When a (100)-cut slab of AlInO3 (around 10 Å in thickness, indices relative to the ordered structure's axes, outermost O exchanged for Se) is calculated with MS-PBEl, the theoretical smallest direct gap is 1.384 eV.

We ran HSE06 on the (11-20) surface plane of AsLaPd [P6_3/mmc] (thickness t = 4.4 Å) and found that its theoretical smallest direct gap is 1.233 eV.

We ran LDA on the (11-20) surface plane of ordered Na0.5Li0.5BeP [P-3m1] (thickness t = 3.6 Å) and found that its theoretical smallest direct gap is 1.989 eV.

We ran mTASK on TlAlPo2 [I4/mcm] and found that its theoretical smallest direct gap is 1.027 eV.

When the (1 0 0) surface plane of Ag2I4Te [I4/m] (thickness t = 12.0 Å) is calculated with WC, the theoretical smallest direct gap is 0.816 eV.

When the (101) surface of MgIn2Po4 [I-42m] (11.4 Å film) is calculated with HSE06, the theoretical smallest direct gap is 1.180 eV.

In experiments on bulk Ag2CdGeS4 (Pna21), the band gap is 2.32 eV (UV/vis/NIR diffuse reflectance). When the (1 0 0) surface plane of Ag2CdGeS4 [I-42m] (thickness t = 8.4 Å) is calculated with HSE06, the theoretical smallest direct gap is 1.499 eV.

When the (100) surface of Cs2AuBr7 [I4/mmm] (11.9 Å film) is calculated with HSE06, the theoretical smallest direct gap is 2.077 eV.